Computed values

compound & symmetry & case & functional & remark & result & expt. \\
\hline
tetragonal Ag4Te4Ti & I-42m & (110) plane strained biaxially by -4.5% & r²SCAN & - & lattice parameter a 6.458 Å; cell length c 12.14 Å; volumetric mass density 6.517 g/cm³; mean distance to the closest neighbouring atom 2.688 Å; d_min(Te–first shell) 2.633 Å; longest Te bond length in the first coordination shell 2.838 Å & - \\
trigonal Sc2S3 (discandium trisulfide) & P-3m1 & - & r2SCAN+D3(BJ) & - & lattice parameter a 3.715 Å; cell length c 8.945 Å; volumetric mass density 2.890 g/cm³; mean distance to the closest neighbouring atom 2.520 Å & Sc2S3 (Fddd): density 2.897 g/cm³ (pycnometry) \\
NaCl-type indium monoarsenide & - & - & r²SCAN & - & lattice parameter a 5.687 Å; volumetric mass density 6.852 g/cm³; mean distance to the closest neighbouring atom 2.843 Å; average distance from As to its 6 nearest neighbors 2.843 Å & InAs (F-43m): density 5.68 g/cm³ (300 K) \\
zinc metagermanate ilmenite & - & (0001) plane strained biaxially by +1.2% & r²SCAN & - & lattice parameter a 5.026 Å; cell length c 13.73 Å; volumetric mass density 6.169 g/cm³; mean distance to the closest neighbouring atom 1.908 Å; d_min(Zn–first shell) 2.003 Å; longest Zn bond length in the first coordination shell 2.003 Å & ZnGeO3 (ilmenite type, high-pressure phase, R-3): a = 4.957, c = 13.86 Å \\
tetragonal AlB2N3 & I-4m2 & - & r²SCAN & - & lattice parameter a 2.713 Å; cell length c 11.89 Å; volumetric mass density 3.440 g/cm³; mean distance to the closest neighbouring atom 1.649 Å; d_min(B–first shell) 1.613 Å; longest B bond length in the first coordination shell 1.620 Å & - \\
CaRuO4 & I41/a & - & HSE & - & lattice parameter a 5.205 Å; cell length c 11.58 Å; volumetric mass density 4.344 g/cm³; mean distance to the closest neighbouring atom 1.876 Å; d_min(O–first shell) 1.760 Å; longest O bond length in the first coordination shell 1.760 Å & - \\
tetragonal CsFHg & P4/nmm & - & r²SCAN & - & lattice parameter a 4.194 Å; cell length c 10.08 Å; volumetric mass density 6.604 g/cm³; mean distance to the closest neighbouring atom 2.935 Å & - \\
monoclinic F8OW2 & C2/m & - & r2SCAN+rVV10 & doubtful: two programs disagree under rVV10 & lattice parameter a 5.881 Å & - \\
trigonal Ge3Sn & P3m1 & uniaxial strain ∥ [11-20]: -2% & r²SCAN & - & lattice parameter a 4.159 Å; cell length c 6.897 Å; volumetric mass density 5.483 g/cm³; mean distance to the closest neighbouring atom 2.504 Å; d_min(Sn–first shell) 2.580 Å; longest Sn bond length in the first coordination shell 2.658 Å & - \\
trigonal Al2As2InN & P3m1 & (0001) plane strained biaxially by +3% & r²SCAN & - & lattice parameter a 3.974 Å; cell length c 9.235 Å; volumetric mass density 4.372 g/cm³; mean distance to the closest neighbouring atom 2.237 Å; d_min(As–first shell) 2.440 Å; longest As bond length in the first coordination shell 2.631 Å & - \\
tetragonal Os2Si2Tb & I4/mmm & - & GGA-PBEsol & - & lattice parameter a 4.108 Å; cell length c 9.667 Å; volumetric mass density 12.12 g/cm³; mean distance to the closest neighbouring atom 2.533 Å & a = 4.122, c = 9.675 Å (diffraction) \\
tetragonal BIn2P3 & I-4m2 & uniaxial strain ∥ [001]: -3% & r²SCAN & - & lattice parameter a 3.813 Å; cell length c 16.70 Å; volumetric mass density 4.560 g/cm³; mean distance to the closest neighbouring atom 2.312 Å; d_min(P–first shell) 2.153 Å; longest P bond length in the first coordination shell 2.471 Å & - \\
trigonal GeSiSn & P-3m1 & (0001) plane strained biaxially by +1.5% & r²SCAN & - & lattice parameter a 4.223 Å; cell length c 10.19 Å; volumetric mass density 4.630 g/cm³; mean distance to the closest neighbouring atom 2.473 Å; d_min(Si–first shell) 2.402 Å; longest Si bond length in the first coordination shell 2.529 Å & - \\
orthorhombic PSr2 & Pnnm & - & GGA-PBEsol & - & lattice parameter a 7.153 Å; unit-cell edge length b 7.169 Å; cell length c 4.408 Å; volumetric mass density 3.030 g/cm³; mean distance to the closest neighbouring atom 3.003 Å & - \\
rhombohedral BeP2Rb4 & R-3m & - & r²SCAN & - & lattice parameter a 5.827 Å; cell length c 25.89 Å; volumetric mass density 2.701 g/cm³; mean distance to the closest neighbouring atom 2.826 Å & - \\
L21 Cu2GaSc & - & - & r²SCAN & - & lattice parameter a 6.132 Å; volumetric mass density 6.966 g/cm³; mean distance to the closest neighbouring atom 2.655 Å & a = 6.158 Å (diffraction) \\
otavite (cadmium(II) carbonate) & R-3c & under an applied pressure of 4.5 GPa & r²SCAN & - & lattice parameter a 4.941 Å; cell length c 15.77 Å; volumetric mass density 5.153 g/cm³; mean distance to the closest neighbouring atom 1.484 Å; d_min(Cd–first shell) 2.272 Å; longest Cd bond length in the first coordination shell 2.272 Å & CdCO3 (R-3c) at ambient pressure: a = 4.92, c = 16.295 Å (powder XRD); CdCO3 (otavite, R-3c) at ambient pressure: density 5.024 g/cm³ (from X-ray cell) \\
orthorhombic Cu5Pd3 & Cmmm & uniaxial strain ∥ [001]: +0.8% & r²SCAN & - & lattice parameter a 6.917 Å; unit-cell edge length b 7.690 Å; cell length c 3.871 Å; volumetric mass density 10.28 g/cm³; mean distance to the closest neighbouring atom 2.563 Å; d_min(Pd–first shell) 2.540 Å & - \\
triclinic Ag2AlAsS4 & P1 & - & GGA-PBEsol & - & lattice parameter a 5.024 Å; unit-cell edge length b 5.965 Å; cell length c 6.431 Å; volumetric mass density 4.427 g/cm³; mean distance to the closest neighbouring atom 2.324 Å; average distance from Ag to its 4 nearest neighbors 2.523 Å & - \\
MnNiO2 & Cmmm & - & GGA-PBEsol & - & lattice parameter a 6.021 Å; unit-cell edge length b 8.338 Å; cell length c 2.995 Å; volumetric mass density 6.434 g/cm³; mean distance to the closest neighbouring atom 2.052 Å; d_min(Ni–first shell) 2.017 Å & - \\
tetragonal NaPPdS4 & I4/mcm & - & r²SCAN & - & lattice parameter a 7.350 Å; cell length c 12.36 Å; volumetric mass density 2.871 g/cm³; mean distance to the closest neighbouring atom 2.245 Å; average distance from Pd to its 4 nearest neighbors 2.341 Å & a = 7.307, c = 12.231 Å (X-ray diffraction) \\
Ga2AlN3 & I-4m2 & - & r²SCAN & - & lattice parameter a 3.156 Å; cell length c 13.35 Å; volumetric mass density 5.205 g/cm³; mean distance to the closest neighbouring atom 1.921 Å; d_min(N–first shell) 1.894 Å; longest N bond length in the first coordination shell 1.953 Å & - \\
orthorhombic Ag2BaGeSi & Fmm2 & - & r²SCAN & - & lattice parameter a 6.499 Å; unit-cell edge length b 6.498 Å; volumetric mass density 6.737 g/cm³; mean distance to the closest neighbouring atom 2.730 Å; average distance from Ba to its 16 nearest neighbors 3.488 Å & - \\
rhombohedral InLuSe2 & R3m & (0001) plane strained biaxially by -0.5% & HSE & - & lattice parameter a 4.031 Å; cell length c 23.64 Å; volumetric mass density 6.704 g/cm³; mean distance to the closest neighbouring atom 2.932 Å; d_min(In–first shell) 3.269 Å; longest In bond length in the first coordination shell 3.343 Å & - \\
BaLa2Ru & R3m & - & GGA-PBEsol & - & lattice parameter a 4.157 Å; cell length c 29.09 Å; volumetric mass density 5.905 g/cm³; mean distance to the closest neighbouring atom 3.129 Å & - \\
KSrSCl & R3m & - & r²SCAN & - & lattice parameter a 4.369 Å; cell length c 21.79 Å; volumetric mass density 2.686 g/cm³; mean distance to the closest neighbouring atom 3.019 Å & - \\
TaNbN2 & P31m & - & GGA-PBEsol & - & lattice parameter a 5.186 Å; cell length c 5.789 Å; volumetric mass density 11.15 g/cm³; mean distance to the closest neighbouring atom 2.074 Å & - \\
monoclinic O8Pb2Ti3 & C2/m & - & r²SCAN & - & lattice parameter a 12.41 Å; unit-cell edge length b 6.006 Å; cell length c 5.145 Å; volumetric mass density 6.310 g/cm³; mean distance to the closest neighbouring atom 1.998 Å; conventional-cell β 109.7 degrees & - \\
LaY2LuO6 & P3m1 & - & r²SCAN & - & lattice parameter a 3.710 Å; cell length c 11.78 Å; volumetric mass density 6.953 g/cm³; mean distance to the closest neighbouring atom 2.299 Å & - \\
rhombohedral CoLa2Si & R3m & - & r²SCAN & - & lattice parameter a 4.086 Å; cell length c 23.27 Å; volumetric mass density 5.404 g/cm³; mean distance to the closest neighbouring atom 2.681 Å & - \\
trigonal AgAl3Ti2 & P3m1 & - & r²SCAN & - & lattice parameter a 2.923 Å; cell length c 13.52 Å; volumetric mass density 4.722 g/cm³; mean distance to the closest neighbouring atom 2.795 Å & - \\
monoclinic Ge3Pt6Si & C2/m & uniaxial strain ∥ [100]: +0.8% & r²SCAN & - & lattice parameter a 12.40 Å; unit-cell edge length b 3.362 Å; cell length c 7.618 Å; volumetric mass density 14.81 g/cm³; mean distance to the closest neighbouring atom 2.554 Å; d_min(Ge–first shell) 2.554 Å & - \\